Simulation summary

WRuIr2O8 (Cmmm)
functional: LDA
density of states within about 0.4 eV of the Fermi level: 0.404 states/eV per atom

Ga4Te2SeS (P3m1), gallium-site silicon (SiGa) (site 1 of 4), 1/16 substitution
functional: PBE+D3(BJ)
remark: doubtful
substitution energy: 1.2 eV

ThCu2H2 (P6/mmm), neutral copper-site vacancy (VCu), 30-site supercell, all Δμ = 0 relative to the elemental phases
functional: PBEsol
formation energy: 0.8 eV

InGaSe2 (P-3m1)
functional: HSE06@PBE
theoretical smallest direct gap: 1.095 eV

NaLi3Ta2Nb2O12 (Cm)
functional: PBE
density: 4.319 g/cm³
mean distance to the nearest neighbour: 1.915 Å
lattice constant a: 13.47 Å
lattice constant b: 6.878 Å
lattice constant c: 7.733 Å
β of the conventional cell: 122.8 °

HfZrO4 (P2_1/c), (001)-oriented surface, 10.7 Å thick layer
functional: revTPSS
ionization potential: 6.5 eV

CdCl2 (R-3m), 2D sheet, N = 2 layers
functional: LDA
electron affinity: 4.7 eV

Y2ScInAl8N12 (Cm)
functional: PBEsol
electron effective mass: 0.36 m_e

FeB-type ThSi
functional: PBEsol
density of states within about 0.4 eV of the Fermi level: 0.766 states/eV per atom

HfTiO4 (Pmn2_1), (100)-oriented surface, 5.9 Å thick layer
functional: PBE
mean distance to the nearest neighbour: 1.844 Å
distance between the film's outermost nuclei: 5.169 Å
shortest distance between two atoms: 1.810 Å

TiPN3 (C2/c), phosphorus-site silicon (SiP), 1/8 substitution
functional: PBEsol
remark: doubtful: the cells may differ in a second way, such as a distortion that only some of them made, so their differences needn't come from the stated change
theoretical widest gap near the Fermi level: 0.622 eV

Ba2PtAuAs2 (P-6m2)
functional: PBEsol
volume: 26 Å³/atom

Cd5S4Se (Imm2)
functional: MACE-MPA-0 (machine-learned potential)
volume: 27 Å³/atom

BaAu2O4 (I4_1/a), neutral barium-site vacancy (VBa), supercell of 28 atoms
functional: PBE0
theoretical widest gap near the Fermi level: 2.273 eV
theoretical gap between filled and empty levels: 0.000 eV
net spin moment of the cell: 2 μB
largest spin moment on one atom: 0.149 μB

In3GaSb4 (Cm), (010) surface, 6.9 Å film
functional: r2SCAN
remark: doubtful: it includes the strain energy of another functional's geometry
surface energy: 0.5 J/m2

Co3Pd2 (C2/m), (001)-oriented surface, 8.2 Å thick layer
functional: SevenNet-0 (machine-learned potential)
surface energy: 1.7 J/m2

Mn3Ir (P6_3/mmc), (0001)-oriented surface, 8.0 Å thick layer
functional: CHGNet 0.3.0 (machine-learned potential)
surface energy: 1.3 J/m2

Pb2SSe (Cm)
functional: PBE
formation energy: -0.5 eV/atom

Hf2Zr2CN3 (R-3m), neutral zirconium-site vacancy (VZr), 32-site supercell, all Δμ = 0 relative to the elemental phases
functional: SCAN
remark: doubtful: it includes the strain energy of another functional's geometry
formation energy: 3.0 eV

GeBi2Te4 (R-3m), 2D sheet, N = 2 layers
functional: vdW-DF-C09
ionization potential: 4.9 eV

zinc-blende NbN (F-43m), (110) surface, 8.4 Å film
functional: r2SCAN
surface energy: 1.1 J/m2

VSi2, (0001) film, about 8 Å thick
functional: PBEsol
density of states within about 0.2 eV of the Fermi level: 0.670 states/eV per atom
spin polarisation near the Fermi level: -6.75 %
largest spin moment on one atom: 0.937 μB

Sn6C5Ge (P3m1), Al substituting for Sn (site 2 of 6), 1 in 18
functional: PBEsol
density of states within about 0.4 eV of the Fermi level: 0.111 states/eV per atom

ZrGa3 (I4/mmm)
functional: PBE
volume: 18 Å³/atom
experiment: volume 17.21 Å³/atom (diffraction)

K2AgBi (Cmcm)
functional: MACE-MPA-0 (machine-learned potential)
formation energy: -0.3 eV/atom

Ni2Pt4Si3 (Amm2)
functional: PBEsol
formation energy: -0.6 eV/atom

Fe (Fm-3m)
functional: r2SCAN
remark: doubtful
volume: 10 Å³/atom
experiment: Fe (Im-3m): volume 11.78 Å³/atom (diffraction)

Ba2CaPbTi4O12 (I4mm)
functional: optB88-vdW
remark: doubtful: it includes the strain energy of another functional's geometry
energy of mixing from BaPbTi2O6 and BaCaTi2O6 in the P4mm structure: 3.064 meV/atom

ZrCuSi2 (P4/nmm)
functional: PBEsol
lattice constant a: 3.679 Å
lattice constant c: 8.944 Å

Ta4Co8Al3Ag (I4/mmm)
functional: PBE
volume: 13 Å³/atom

ZrSc3B2C4 (Amm2)
functional: r2SCAN
formation energy: -0.8 eV/atom

KCaCO3F (P-6m2), (11-20)-oriented surface, 10.3 Å thick layer
functional: r2SCAN
theoretical smallest direct gap: 4.663 eV